* Mn4Co11Ge5 (space group #166): r2SCAN meta-GGA volume 11.5 Å³/atom
* Mg2Si (space group #225): HSEsol volume 20.9 Å³/atom [expt.: volume 21.34 Å³/atom (diffraction)]
* NaNiV2O6 (space group #71): r2SCAN meta-GGA volume 9.6 Å³/atom
* witherite (BaCO3) (space group Pnma): HSE06 hybrid DFT volume 15.4 Å³/atom [expt.: volume 15.23 Å³/atom (298 K, diffraction)]
* TaAuAl (space group #91): r2SCAN meta-GGA volume 16.3 Å³/atom
* PaTiAsH (space group P4/nmm): r2SCAN meta-GGA volume 16.0 Å³/atom
* CaMo3N6 (space group #193): r²SCAN+rVV10 volume 13.0 Å³/atom
* GaF3 (space group #140): r²SCAN+U volume 12.7 Å³/atom [expt.: GaF3 (R-3c): volume 11.77 Å³/atom (293 K, diffraction)]